First-principles data

PBE+U gives TaCrSr4O8 in Cmmm, No. 65 a magnetic moment of 0.0 μ_B/atom.
rev-vdW-DF2 gives CdCuGe2O4 in P4mm a magnetic moment of 0.1 μ_B/atom.
DFT-PBE predicts that CoMnS in P-43m, No. 215 has a magnetic moment of 1.2 μ_B/atom.
DFT (r2SCAN) gives FePd in Pm-3m, No. 221 (lattice fixed to that of CoFe) a magnetic moment of 1.7 μ_B/atom. In the lab, unstrained Fe0.5Pd0.5 (alloy, Fm-3m) shows a saturation moment per atom of 1.586 μB.
rev-vdW-DF2 predicts that MoSn2S6 in C2/m (-1.2% biaxial strain in the (001) plane) has a magnetic moment of 0.1 μ_B/atom.
revPBE predicts that Rh2CuO4 in Fd-3m, No. 227 (+1% (001) biaxial strain, out-of-plane dimension fixed) has a magnetic moment of 0.0 μ_B/atom.
DFT-PBEsol predicts that Cu3Co3FeNb in P-4m2, No. 115 (uniaxial [001] strain of -3.6%, laterally clamped) has a magnetic moment of 0.6 μ_B/atom.
hybrid DFT (HSE06) predicts that Bi2ErO4Cl in P4/mmm, No. 123 has a magnetic moment of 0.4 μ_B/atom.
DFT-PBE predicts that CrGaP in P-62m, No. 189 has a magnetic moment of 0.3 μ_B/atom.
DFT-PBE predicts that Ni3Pt5 in Cmm2, No. 35 ((100) plane strained biaxially by +2%) has a magnetic moment of 0.5 μ_B/atom.
DFT-PBEsol gives VSnS2Se2 in P3m1 (+2% biaxial strain in the (0001) plane) a magnetic moment of 0.2 μ_B/atom.
PBEsol+U predicts that CdFe2O4 in I41/amd has a magnetic moment of 0.0 μ_B/atom.
PBE+U gives VSO3F in P21/c, No. 14 a magnetic moment of 0.3 μ_B/atom.
DFT (r2SCAN) gives 1T-MnTe2 in P-3m1 a magnetic moment of 1.0 μ_B/atom.
LAK gives Co3ZnC in Pm-3m a magnetic moment of 1.0 μ_B/atom.
vdW-DF-cx gives FeNi in Pm-3m, No. 221 a magnetic moment of 1.7 μ_B/atom. Measurements on Fe0.5Ni0.5 (alloy, Fm-3m) find a saturation moment per atom of 1.65 μB (magnetisation).
optB88-vdW gives Fe2GeN4 in Fd-3m a magnetic moment of 0.6 μ_B/atom.
DFT-PBEsol predicts that MnCuSb in I-4m2, No. 119 (-1% strain applied along the [001] axis) has a magnetic moment of 0.0 μ_B/atom.
SCAN gives VLi8O6 in R-3, No. 148 ((0001) plane strained biaxially by +1%) a magnetic moment of 0.1 μ_B/atom.
r2SCAN+rVV10 predicts that NiCo7Fe8 in P4/mmm, No. 123 has a magnetic moment of 2.3 μ_B/atom.
rSCAN gives Cu3Co in Cmmm, No. 65 a magnetic moment of 0.5 μ_B/atom.
DFT (LDA) gives SnWNi2 in Fm-3m, No. 225 (lattice fixed to that of Ni2MnSn) a magnetic moment of 0.0 μ_B/atom.
DFT-PBEsol predicts that CoFe2Ni in Cmmm has a magnetic moment of 1.8 μ_B/atom.
DFT-PBEsol gives Sn2Li2CeLa in P-6m2, No. 187 (lattice fixed to that of LaCeCu2Sn2) a magnetic moment of 0.1 μ_B/atom.
DFT-PBEsol gives Ru2PtMn3Sb3 in P3m1, No. 156 a magnetic moment of 1.0 μ_B/atom.
WC predicts that α-VSr2O4 in I4/mmm, No. 139 has a magnetic moment of 0.1 μ_B/atom.
PBE+D3(BJ) predicts that VW3S4Se4 in P-6m2, No. 187 has a magnetic moment of 0.1 μ_B/atom.
DFT-PBEsol gives VFeO4 in Cmmm, No. 65 a magnetic moment of 0.3 μ_B/atom.
DFT-PBE gives AlFe6PN2 in I-42m, No. 121 a magnetic moment of 0.5 μ_B/atom.
DFT-PBE predicts that Cr5B2P in I4/mcm has a magnetic moment of 0.0 μ_B/atom.
DFT-PBEsol predicts that Ni3Co3FeMn in P4mm, No. 99 ((001) plane strained biaxially by +0.75%) has a magnetic moment of 1.4 μ_B/atom.
DFT-PBEsol predicts that Ni3Pt2Fe5 in P4/mmm, No. 123 has a magnetic moment of 1.6 μ_B/atom.